## Na₃Mg₂NbO₆ (C2/m, no. 12)
HSE06 results
theoretical least direct gap: 5.39 eV

## ZnAlPSe (Pmc2₁, no. 26)
HSE06 results
theoretical least direct gap: 3.20 eV
density: 3.79 g/cm³

## ordered Ba₀.₅Sr₀.₅S (P4/nmm, no. 129)
HSE06 results
theoretical least direct gap: 3.17 eV

## ordered B₂Se₂.₅S₀.₅ (P2₁/c, no. 14)
HSE06+D3 results
theoretical least direct gap: 2.74 eV
density: 3.63 g/cm³
energy above competing phases: 100 meV/atom

## Mg₂HfO₄ (Fd3̄m, no. 227)
HSE06 results
theoretical least direct gap: 6.29 eV

## Na2GeSe3 (Cmc21)
r²SCAN+rVV10 results
theoretical least direct gap: 2.12 eV
lab value: Na2GeSe3 (P21/c): band gap 2.6 eV (absorption edge in optical transmission)

## Te2Cl (C2/m)
HSEsol results
theoretical least direct gap: 1.42 eV
theoretical band gap with spin-orbit coupling: 1.13 eV
density: 5.02 g/cm³
energy above competing phases: 39 meV/atom
lab value: Te2Cl (Pnma): density 5.08 g/cm³ (single crystal, X-ray)

## RbAg₃S₂ (C2/m, no. 12)
HSE06 results
theoretical least direct gap: 1.22 eV

## CsFeO₂ (P4₁2₁2, no. 92)
PBE results
theoretical least direct gap: 1.90 eV

## Cu₃CoO₆ (R3, no. 146)
r²SCAN+U results
theoretical least direct gap: 0.81 eV

## CsAgPO₄ (Cmme, no. 67)
HSE06 results
theoretical least direct gap: 2.07 eV
density: 4.42 g/cm³

## K₃NiPd₂F₉ (P3̄m1, no. 164)
r²SCAN+U results
theoretical least direct gap: 2.15 eV